DFT results

Formula & Space group & Case & Theory & Result & measured \\
\hline
Li6WN4 & P42/nmc & - & DD-r²SCANH with spin-orbit coupling & excess of the least direct gap over the band gap by DD-r2SCANH 0.04 eV & - \\
KAlBr4 & I41/a & - & r²SCAN+rVV10 & static dielectric constant 5.8 & - \\
orthorhombic Ba(OH)F & Imm2, no. 44 & - & r2SCAN meta-GGA & electronic permittivity by r2SCAN 2.53 & - \\
rhombohedral copper chromium disulfide & R3m, no. 160 & - & r²SCAN, averaged at 300 K & mean hole mass 1.25 mₑ & - \\
trigonal Li$_2$CoAl$_2$Si & P$\bar{3}$m1, no. 164 & - & r2SCAN meta-GGA & magnetic moment 0.00 μB per atom & - \\
1T-palladium ditelluride & - & - & rev-vdW-DF2 & density 8.10 g/cm³; energy above competing phases -46 meV/atom; states at Fermi level 0.50 per eV per atom & density = 8.33 g/cm³ (Cd(OH)2 (C6) type, single crystal, pycnometry) \\
cubic CaOSe & P$\bar{4}$3m, no. 215 & element: Se & r²SCAN, with a core hole & mean Se 3d5/2 binding energy with a core hole 54.04 eV; range of the Se 3d5/2 binding energies over the sites 7.38 eV & - \\
tetragonal Mg$_2$RhGe$_2$ & P4/mbm, no. 127 & - & r2SCAN meta-GGA & magnetic moment 0.00 μB per atom & - \\
tetragonal SrCaPb$_2$S$_4$ & P4/nmm, no. 129 & - & r2SCAN meta-GGA & magnetic moment 0.00 μB per atom & - \\
cubic NaLuRhH$_6$ & F$\bar{4}$3m, no. 216 & - & anisotropic Eliashberg theory in r²SCAN & superconducting temperature by anisotropic Eliashberg theory in r2SCAN 0.6 K & - \\
trigonal Ir$_2$Al$_2$Ge & P$\bar{3}$m1, no. 164 & element: Ge & a learned potential, harmonic, on a structure that the potential relaxed and DFT didn't & lowest optical phonon at Γ (negative if imaginary) by a learned potential 117 cm⁻¹; highest phonon at Γ without the LO shift by a learned potential 366 cm⁻¹; lowest phonon among the waves that double the cell (negative if imaginary) by a learned potential 61 cm⁻¹; most imaginary phonon (negative, or 0 if there is none) by a learned potential 0 cm⁻¹; top of the phonon spectrum by a learned potential 386 cm⁻¹; mean phonon frequency by a learned potential 197 cm⁻¹ & - \\
corundum-type Mg$_4$Nb$_2$O$_9$ & - & - & HSE06 hybrid DFT & static dielectric constant 13.4 & static permittivity = 11 (ceramic, at microwave frequency) \\
orthorhombic barium digermanide & Pnma, no. 62 & - & r²SCAN+rVV10 & volume 29.9 Å³ per atom & BaGe2 (I41/amd): volume = 27.93 Å³/atom (diffraction) \\
monoclinic Sr$_3$Ga$_2$As$_4$ & C2/c, no. 15 & - & r²SCAN, of the electrons alone, at long wavelengths & refractive index 3.033; birefringence 0.219 & - \\
hexagonal B$_2$SeS & P6$_3$mc, no. 186 & - & r²SCAN+rVV10 & hole mass in the heaviest direction 1.58 mₑ; holes' distance to the next band at their edge 0.99 eV; electrons' least distance to the next band, among the states near their edge 0.00 eV; holes' least distance to the next band, among the states near their edge 0.89 eV; limited density-of-states mass of the electrons 2.47 mₑ & - \\
MgHfB4 & Immm & - & r2SCAN meta-GGA & volume 9.8 Å³ per atom & - \\